Simulation summary

With PBE, we obtain for a sheet of MoSSe (isotropic in-plane strain of +0.5%) an average nearest-neighbor distance ⟨d<sub>NN</sub>⟩ of 2.462 Å, a vertical height h between the lowest and highest atoms of 3.223 Å, a shortest S–X distance (X in the first shell) of 2.424 Å and a longest S bond length in the first coordination shell of 2.424 Å.
With PBEsol, we obtain for Pb<sub>7</sub>S<sub>6</sub>Se (C2/m) (+1% uniaxial strain parallel to [001]) a strain energy E<sub>s</sub> of 0.432 meV atom⁻¹ and an applied uniaxial stress (σ > 0 for tension) of 0.535 GPa.
Calculations on O3-type sodium chromium disulfide with LDA yield a mean atomic volume of 17 Å3/atom. In the lab, it shows a volume of 17.67 Å³/atom (4 K, diffraction).
Calculations on GaAl<sub>5</sub>P<sub>3</sub>As<sub>3</sub> (P3m1) (biaxial ε<sub>∥</sub> = -1%, (0001) plane) with r2SCAN yield a softest optical mode frequency at q = 0 (negative if unstable) of 51.63 1/cm, an orientationally averaged electronic relative permittivity ε<sub>r</sub>,∞ of 8.104, a directionally averaged long-wavelength refractive index of 2.847 and a n<sub>e</sub> − n<sub>o</sub> of 0.018.
Calculations on Pb<sub>3</sub>GeSn<sub>2</sub> (I-4m2) (P = 3 GPa) with PBEsol yield a mean atomic volume of 33 Å3/atom.
With PBEsol, we obtain for CaLa<sub>2</sub>S<sub>4</sub> (calcium lanthanum sulfide) (I-42d) (biaxial ε<sub>∥</sub> = +2%, (001) plane) a hole effective mass (harmonic mean over directions) of 0.813 m₀, a strain energy E<sub>s</sub> of 7.834 meV atom⁻¹ and a direction-averaged in-plane stress σ<sub>ip</sub> (positive for tension) of 2.687 GPa.
Calculations on Pt3CoSiGe3 (Pm) with PBEsol yield a ΔE<sub>f</sub> of -0.5 eV per atom.
With MACE-MPA-0 (machine-learned potential), we obtain for ScMo2Cr (P2/m) (+2% biaxial strain in the (100) plane, other dimensions held) a strain energy E<sub>s</sub> of 13.53 meV atom⁻¹ and a direction-averaged in-plane stress σ<sub>ip</sub> (positive for tension) of 6.427 GPa.
With GFN1-xTB (tight binding), we obtain for SnSi<sub>5</sub>C<sub>6</sub> (Cm) an electron effective mass of 0.66 m₀.
Calculations on Ga<sub>3</sub>PAs<sub>2</sub> (I-4m2) with PBEsol (remark: doubtful) yield an ε(0) of 15.
Calculations on Ta<sub>2</sub>WPtSi<sub>4</sub> (Pm) (+1.5% uniaxial strain parallel to [010]) with PET-OMAD-S (machine-learned potential) yield a mean atomic volume of 15 Å3/atom.
Calculations on ordered In<sub>0.75</sub>Al<sub>0.25</sub>P<sub>0.5</sub>Sb<sub>0.5</sub> (R3m) (-1% uniaxial strain parallel to [11-20]) with PBE yield a calculated band gap of 0.0 eV.